Computed values

tetragonal ZrNi4Al8 (I4/mmm, no. 139) was studied in PBEsol, at 300 K with vibrations, where its volume at 300 K with vibrations by PBEsol equals 13.86 Å³ per atom.
Within r²SCAN, tetragonal SmRuSi (P4/nmm, no. 129) (remark: 4f moments left out) is found to have a net moment of 0.00 μB/atom. Experimentally, it has a saturation moment per atom of 0.05 μB (magnetization).